Calculated properties

GGA-PBEsol run on rhombohedral KZn4P3 [R-3m, No. 166], (11-20) facet, 8.0 Å film finished: surface energy = 0.54 J/m^2
r²SCAN run on rhombohedral LaPtPdIn [R3m, No. 160], (11-20) facet, 9.2 Å film finished: density of states within about 0.2 eV of the Fermi energy = 0.577 states/eV per atom
r²SCAN run on monoclinic Y3LuSi4 [Cm, No. 8] finished: mean nearest-neighbour (NN) distance of lutetium for a coordination number of 6 = 2.947 angstrom
GGA-PBEsol run on MgCdZnS3 [P63mc], (10-10) surface, 10.3 Å film finished: surface energy = 0.75 J/m^2
r²SCAN run on Y2Ni2Sn [P4/mbm] finished: lattice parameter a = 7.358 angstrom, lattice constant c = 3.650 angstrom, mass per unit volume = 6.956 g cm⁻³, mean nearest-neighbor separation = 2.697 angstrom, shortest interatomic distance d_min = 2.461 angstrom
r²SCAN+SOC run on monoclinic KAuCl2 [C2/m, No. 12], (010) facet, 14.8 Å film finished: EA = 2.30 eV
WC run on hexagonal Sc6Zr2Ag [P-62m, No. 189], (10-10) facet, 21.8 Å film finished: density of states within about 0.2 eV of the Fermi energy = 1.399 states/eV per atom
r²SCAN+rVV10 run on tetragonal Cu2Bi2O2SSe [P4mm, No. 99] finished: V/N = 16.4 A^3/atom
GGA-PBEsol run on cubic lead metasilicate (PbSiO3) [Pm-3m, No. 221] finished: V/N = 10.2 A^3/atom; vs experiment: PbSiO3 (P2/c): volume = 14.93 Å³/atom (diffraction)
SOGGA run on tetragonal W4PtCuAl10 [I4/mmm, No. 139] finished: formation energy = -0.12 eV/atom
r²SCAN+SOC run on triclinic Ta3Nb2TiC6 [P1, No. 1], neutral niobium vacancy defect (site 1 of 2), 24-atom cell, from the pure elements (remark: doubtful: it includes the strain energy of another functional's geometry) finished: formation energy = 4.88 eV
HSE run on hexagonal CoIn8 [P-62m, No. 189], (10-10) facet, 6.7 Å film finished: computed band gap E_g = 0.00 eV
r²SCAN run on hexagonal MnHgSe2 [P63/mmc, No. 194], neutral selenium vacancy defect, 32-atom cell, from the pure elements finished: formation energy = 1.10 eV
GGA-PBEsol run on tetragonal TiRh8 [I4/mmm, No. 139] finished: formation energy = -0.25 eV/atom
r²SCAN run on tetragonal TaNb2CrN2 [P4/nmm, No. 129], (100) facet, 6.1 Å film finished: work function = 3.72 eV
GGA-PBEsol run on tetragonal ScV2 [I4/mmm, No. 139], (100) facet, 7.9 Å film finished: computed band gap E_g = 0.00 eV
r²SCAN run on monoclinic Zr2CoGa [P21/m, No. 11] finished: computed band gap E_g = 0.00 eV
r²SCAN+rVV10 run on G-phase MnAl12, zinc incorporated on the aluminum sublattice, 1 in 24 finished: energy of substitution = 0.21 eV
HSE run on tetragonal Nb2Co2SiGe [P-4m2, No. 115] finished: computed band gap E_g = 1.67 eV
vdW-DF-cx run on fergusonite lanthanum niobate, iridium incorporated on the niobium sublattice, 1 in 4 (remark: doubtful) finished: computed maximum bandgap in the neighbourhood of the Fermi energy = 1.049 eV; vs experiment: undoped LaNbO4 (monoclinic fergusonite, C2/c): band gap = 4.35 eV (powder, UV-vis diffuse reflectance)
r²SCAN+rVV10 run on wurtz-stannite MgCu2SiS4, tungsten incorporated on the magnesium sublattice, 1 in 4 finished: net spin magnetisation per cell = 2 μ_B, largest local spin magnetic moment μ_spin = 0.962 μ_B
r²SCAN+D3(BJ) run on cubic RhAsS [P213, No. 198], (001) facet, 5.8 Å film finished: computed band gap E_g = 0.48 eV; vs experiment: bulk RhAsS (phase not stated): band gap = 1.2 eV
r²SCAN run on tetragonal YAg3Pd8Bi4 [I4/mmm, No. 139] finished: formation energy = -0.26 eV/atom
GGA-PBEsol run on RhPt2Ni2Al5, (110)-cut slab, about 8 Å thick (on the ordered crystal's own axes), with Co for the outermost Pt finished: density of states within about 0.2 eV of the Fermi energy = 0.463 states/eV per atom, spin polarization near E_F = -13.46 %, largest local spin magnetic moment μ_spin = 0.702 μ_B